Computed values

formula & space group & case & method & remark & V/N [A^3/atom] & measured \\
\hline
chalcopyrite silver indium sulfide & - & (110) plane strained biaxially by +2% & PET-OMat-S (machine-learned potential) & - & 25.7 & unstrained AgInS2 (I-42d): volume = 24.16 Å³/atom (diffraction) \\
VNb2N3 & P-62m & - & PET-OMAD-S (machine-learned potential) & - & 9.8 & - \\
LaOI (lanthanum oxyiodide) & P4/nmm, #129 & - & DFT (PBE) & - & 28.9 & volume = 26.12 Å³/atom (diffraction) \\
SnHf3C2Ge2 & P3m1 & - & PET-OMat-S (machine-learned potential) & - & 20.2 & - \\
ordered InSb$_{0.5}$P$_{0.5}$ & P$\bar{4}$m2, #115 & - & revPBE & - & 32.0 & - \\
lanthanum titanium iron oxide (La$_{2}$TiFeO$_{6}$) & P4/mmm, #123 & - & MACE-MPA-0 (machine-learned potential) & - & 12.4 & - \\
calcium tantalum bismuth oxide (CaTaBiO$_{6}$) & F$\bar{4}$3m, #216 & - & DFT (PBE) & - & 15.1 & - \\
TlBiOSe & C2/m & - & MACE-MPA-0 (machine-learned potential) & - & 24.7 & - \\
ScHf2TaO8 & I-4 & - & PET-OMat-S (machine-learned potential) & - & 11.2 & - \\
ordered CdS$_{0.5}$Se$_{0.5}$ & P3m1, #156 & +1% [11$\bar{2}$0] uniaxial strain & PET-MAD-S 1.6 (machine-learned potential) & - & 27.1 & - \\
InTaO$_{4}$ (indium tantalate) & Cmmm, #65 & - & DFT (PBE) & - & 12.7 & InTaO4 (P2/c): volume = 11.98 Å³/atom (diffraction) \\
La5YO9 & P3m1 & -0.75% biaxial strain in the (11-20) plane & DFT (PBE) & - & 16.1 & - \\
In4Se3S & P3m1 & - & DFT-LDA & - & 27.6 & - \\
ordered ZnSe$_{0.5}$Te$_{0.5}$ & P$\bar{4}$m2, #115 & - & PET-OMat-S+D3(BJ) (machine-learned potential) & - & 25.4 & - \\
tantalum tungsten arsenide (TaWAs$_{2}$) & Pmm2, #25 & (100) plane strained biaxially by -3.6% & PET-OMat-S (machine-learned potential) & - & 16.5 & - \\
argutite (germanium dioxide) & - & (001) plane strained biaxially by +2.25% & PET-OMat-S (machine-learned potential) & - & 10.1 & unstrained GeO2 (P42/mnm): volume = 9.26 Å³/atom (diffraction) \\
TaWFe4 & P-3m1 & - & DFT (PBE) & - & 12.6 & - \\
Ag2In2SSe3 & C2 & - & DFT-LDA & - & 25.5 & - \\
PtCo2Ni & P3m1 & -0.8% uniaxial strain along [1-100] & EAM (force field) & - & 11.9 & - \\
T2-MgAl$_{2}$C$_{2}$ & P$\bar{3}$m1, #164 & (11$\bar{2}$0) plane strained biaxially by -0.8% & DFT (PBEsol) & - & 11.2 & unstrained MgAl2C2 (P-3m1): volume = 11.49 Å³/atom (298 K, diffraction) \\
ordered Hg$_{0.5}$Cd$_{0.5}$S$_{0.5}$Te$_{0.5}$ & R3m, #160 & - & Stillinger-Weber (force field) & - & 29.0 & - \\
ordered NiGe$_{0.5}$Si$_{0.5}$ & Pmc2$_{1}$, #26 & (010) plane strained biaxially by +2% & DFT (PBEsol) & - & 12.7 & - \\
ordered Sr$_{5}$Ge$_{1.5}$Si$_{1.5}$ & F222, #22 & (100) plane strained biaxially by +3% & PET-OMAD-S (machine-learned potential) & - & 33.0 & - \\
titanium tin selenide (TiSn$_{2}$Se$_{6}$) & C2/m, #12 & - & rev-vdW-DF2 & - & 24.7 & - \\
bcc thallium & - & - & PBE+D3(BJ) & - & 29.5 & volume = 29.25 Å³/atom (diffraction) \\
tantalum niobium oxide (TaNbO$_{5}$) & Pmm2, #25 & -3% [001] uniaxial strain & PET-OMAD-S (machine-learned potential) & doubtful & 13.5 & - \\
lithium tin vanadium fluoride (LiSnV$_{2}$F$_{9}$) & C2/c, #15 & - & PBE+U & - & 14.0 & - \\
Ba (barium) & Im$\bar{3}$m, #229 & - & DFT (PBEsol) & - & 58.6 & volume = 63.44 Å³/atom (300 K, diffraction) \\
Pb$_{3}$S$_{2}$Te & I4/mmm, #139 & - & DFT-LDA & - & 27.5 & - \\
Co (cobalt) & Fm$\bar{3}$m, #225 & - & DFT (PBE) & - & 10.8 & volume = 11.13 Å³/atom (291 K, diffraction) \\
MoTaSe4 & P-6m2 & - & rev-vdW-DF2 & - & 21.3 & - \\
ordered Cd$_{0.5}$Hg$_{0.5}$S & P3m1, #156 & (10$\bar{1}$0) plane strained biaxially by -2.4% & Stillinger-Weber (force field) & - & 24.2 & - \\